Compound	Space group	experiment	Method	Cell volume per atom [Å3/atom]
Cs3Sb3O8	P-3m1	-	r2SCAN meta-GGA	21
ilmenite KSbO₃	-	volume 15.11 Å³/atom (diffraction)	r²SCANh	15
Gd2BeO4	P21/c	-	r2SCAN meta-GGA	11
MnNi₃CuZn	C2	-	r2SCAN meta-GGA	12
ThTi₂N₄	Pbcn	-	r2SCAN meta-GGA	13
Rb₂(OH)₂·H₂O	Pm	-	r²SCAN+rVV10	13
LiBaP	P6₃/mmc	-	DFT (PBE)	26
Ga₄AlN₅	I4̄	-	r²SCANh	11
NiRh₃AlSi₃	P2₁	-	r2SCAN meta-GGA	13
Ta₂FeB₂	P4/mbm	-	r2SCAN meta-GGA	11
GdBiO₂Br₂	P4mm	-	r²SCAN+rVV10	20
MoMn3B4	Pm	-	r2SCAN meta-GGA	9
Cs2CuFeF6	I4/mmm	-	r²SCAN+U	17
MgSiO₃	Pna2₁	MgSiO3 (Pbca): volume 10.43 Å³/atom (diffraction)	r²SCAN0	10
BaFe₂Ge₂	I4/mmm	-	r²SCAN+rVV10	21
Li2LaPd2	I4/mmm	-	DFT (PBEsol)	19
Cs₂NiMnCl₆	P3̄m1	-	r²SCAN+U+rVV10	27
Sr₃(BO₃)As	P6₃/mmc	-	DFT (PBE)	20
ScTi₂Ga₄	I4/mmm	-	DFT (PBE)	17
BeAlBO4	R3	-	PBE0	9
Sc2Ni3Al4Si6	I4/mmm	-	r2SCAN meta-GGA	15
LiLu3O5	C2	-	HSE06 hybrid DFT	13
α-KHF2	I4/mcm	volume 13.68 Å³/atom (diffraction)	r2SCAN meta-GGA	13
ZrTa₂ReOs₂	P3̄m1	-	r2SCAN meta-GGA	16
Rb₂TiVBr₆	P3̄m1	-	r²SCAN+U+rVV10	30
NaZr₂TiF₁₁	C2/m	-	r2SCAN meta-GGA	15
Ti₄Mo₂Al₃	P3̄1m	-	DFT (PBE)	16
SrMg₂P₂	P3̄m1	-	DFT (PBE)	23
NiCoO(PO₄)	C2/c	-	r2SCAN meta-GGA	11
Hg₅Ge₂Se₈	P4̄	-	r2SCAN meta-GGA	32
ZrMoGe	I4/mmm	-	r2SCAN meta-GGA	18
KAgCl3	C2/m	-	r²SCAN+rVV10	25